First-principles data

Formula; Symmetry; Case; Functional; Result; measured
CdCs2GeSe4; C2/c; -; r2SCAN+rVV10; largest principal value of the r2SCAN BTE lattice thermal conductivity tensor at room temperature 0.36 W/(m·K); -
α-SSn; Pnma; temperature: 300; Boltzmann equation in r2SCAN+rVV10; "lattice thermal conductivity (κxx + κyy + κzz)/3 at room temperature (r2SCAN, BTE) 2.46 W/(m·K); lattice thermal conductivity along the least conductive direction at room temperature (BTE, r2SCAN) 1.43 W/(m·K); max-to-min anisotropy ratio of the phonon thermal conductivity at room temperature from r²SCAN BTE calculations 2.92; ⟨Γ/ω⟩ (phonon BTE, r2SCAN, 300 K) 2.20 %; proportion of κL due to wave-like phonon tunnelling at room temperature (Boltzmann equation, r2SCAN) 4.54 %"; thermal conductivity = 1.918 W/(m K) (polycrystal, 99% dense, 323 K, total conductivity from thermal diffusivity)